MoCu6Al (P4/mmm) was studied in PET-OMat-S (machine-learned potential), where its lowest optical phonon at the zone centre (negative if imaginary) equals -51.29 cm⁻¹.
Within PBEsol, YSeO3F (#11) is found to have a calculated band gap of 3.83 eV.
beta-Sn (I41/amd) (+2.4% biaxial strain in the (100) plane) was studied in PBEsol, where its electron-phonon coupling constant λ equals 0.924 and its electrons' mean free path at 300 K equals 7.943 nm. As measured, unstrained Sn (I41/amd) has an electron–phonon coupling constant of 0.6 (by McMillan's formula, inverted McMillan formula from Tc and the Debye temperature).
Within HSE06, SrAg2GaAl (Imm2) (on the lattice of SrAg2GaSn) is found to have a density of states within about 0.2 eV of the Fermi level of 0.360 states/eV per atom.
Within N12, Ti2AlSi (#123) is found to have an elastic constant C13 of 91.81 GPa, an elastic constant C33 of 215.7 GPa, an elastic constant C44 of 142.9 GPa, a Poisson's ratio (Hill average) of 0.219, a longitudinal speed of sound in a polycrystal of 7.712 km/s and a transverse speed of sound in a polycrystal of 4.625 km/s.
RbAlSi (P-6m2) (on the lattice of CsAlSi) was studied in HSE06, where its calculated smallest direct gap equals 0.791 eV.
InFeBr6 (P-1) was studied in r²SCANh, where its largest spin moment on one atom equals 3.966 μB.
Within HSE06, NaRhTe2 (#160) is found to have a mean electron effective mass of 0.22 electron masses.
Within EAM (force field), B2 NiAl (#221) (+2% axial strain along [110] at fixed cross-section) is found to have a lowest optical phonon at the zone centre (negative if imaginary) of 302.5 cm⁻¹.
Within PBEsol, ReAlB4 (#191) is found to have an elastic constant C33 of 480.6 GPa, an elastic constant C44 of 40.30 GPa and a Poisson's ratio (Hill average) of 0.315.
WRu2Li (#225) was studied in r²SCAN-L, where its density of states within about 0.2 eV of the Fermi level equals 0.735 states/eV per atom and its mean Fermi velocity equals 4.032 10⁵ m/s.
YZrP2 (#166) was studied in r²SCAN, where its density of states within about 0.2 eV of the Fermi level equals 0.377 states/eV per atom, its mean Fermi velocity equals 6.402 10⁵ m/s, its Drude plasma energy (mean over directions) equals 5.024 eV, its Drude plasma energy (in the basal plane) equals 5.099 eV, its Drude plasma energy (along c) equals 4.870 eV and its resistivity times mean free path, ρλ (mean over directions) equals 14.24 10⁻¹⁶ Ω m².
AgLiHgSiTe4 (#82) was studied in r²SCAN (remark: without LO-TO splitting), where its highest zone-center phonon frequency equals 360 cm⁻¹.
GeSe2 (#205) (at the lattice parameters of PbSe2) was studied in r²SCAN, where its lowest optical phonon at the zone centre (negative if imaginary) equals -122.4 cm⁻¹.
HfZrPtSe3STe2 (#8) was studied in BEEF-vdW, where its formation energy equals -0.84 eV per atom.
CaRhO6Br (P312) was studied in PBEsol (remark: doubtful), where its mean electron effective mass equals 1.69 electron masses.
Within SevenNet-0 (machine-learned potential), VZr2 (P6/mmm) is found to have a bulk modulus of 104 GPa.
Within PBEsol, In4As3Sb (Amm2) (remark: without LO-TO splitting) is found to have a highest zone-center phonon frequency of 211 cm⁻¹.
CsRbCaThSe4 (#10) was studied in r²SCAN+rVV10, where its mean electron effective mass equals 0.65 electron masses.
Within MACE-MPA-0 (machine-learned potential), Mo2IrRh (I4/mmm) is found to have a lowest optical phonon at the zone centre (negative if imaginary) of 111.7 cm⁻¹.
stannite-type Zn2CuInS4 was studied in PBEsol (remark: doubtful), where its static dielectric constant equals 10.7.
ordered Sc0.5In0.5N (#166) was studied in PBEsol, where its elastic Debye temperature equals 621.8 K.
Within PET-OMAD-S (machine-learned potential), SrMg4AsP7 (#1) is found to have a shear modulus (Hill average) of 39.01 GPa, a Young's modulus (Hill average) of 95.54 GPa, a highest zone-centre vibration of the computed cell of 508.5 cm⁻¹, an energy of mixing from Sr5AsP7 and Mg5AsP7 in the Cm structure of 1.35 meV/atom, a Poisson's ratio (Hill average) of 0.225 and a longitudinal speed of sound in a polycrystal of 5.956 km/s.
Within r²SCAN, Ti4AgAl3 (I4/mmm) (on the lattice of Sc4AgAl3) is found to have a density of states within about 0.2 eV of the Fermi level of 1.022 states/eV per atom.